Simulation summary

When β-LiSn is calculated with r²SCAN, the volume is 21 Å³ per atom. Experiment gives LiSn (P2/m) a volume of 20.53 Å³/atom (diffraction). When orthorhombic Tl2Ag2SnTe4 (space group C222, orthorhombic) is calculated with HSE, the theoretical Eg is 0.3 eV. We ran r2SCAN+rVV10 on hexagonal KMo3S3 (space group P6_3/m, hexagonal) (wavelength: 633, thickness: 10) and found that its CIE b* is -9, its chroma √(a*² + b*²) is 9, its solar-weighted absorptance of a planar surface is 64 %, its T_vis (daylight, 10 nm thick film) is 45 %, its width of the energy window where the principal components of Re ε differ in sign is 0.49 eV and its reflectance contrast between polarisations at 633 nm is 8 points. We ran r²SCAN on tetragonal PbTiO3 (space group P4mm, tetragonal) (remark: or more) and found that its electron effective mass in the heaviest direction is 50 m₀. We ran HSE on Ca3SnH2 (space group Cmcm) and found that its formation energy per atom is -0.7 eV per atom. When monoclinic Te7O12F4 (space group C2/c, monoclinic) is calculated with r2SCAN+rVV10, the static dielectric constant κ is 19. When orthorhombic SrPdPb (space group Pnma, orthorhombic) is calculated with r²SCAN, the volume is 26 Å³ per atom. We ran HSE on Tl2PbO2 (space group R-3m) and found that its theoretical Eg is 0.6 eV. We ran perturbation theory for the dielectric response (r2SCAN) on tetragonal Cd2SnSe4 (space group I-4, tetragonal) and found that its clamped-ion dielectric constant ε∞ for polaron modeling is 7.05. When rhombohedral SnPo (space group R-3m, rhombohedral) is calculated with r2SCAN+rVV10, the theoretical Eg is 0.0 eV. When cubic ReGa4 (space group Im-3m, cubic) is calculated with r²SCAN, the volume is 19 Å³ per atom. When trigonal BaPb2F6 (space group P-31m, trigonal) is calculated with r²SCAN, the theoretical Eg is 3.8 eV.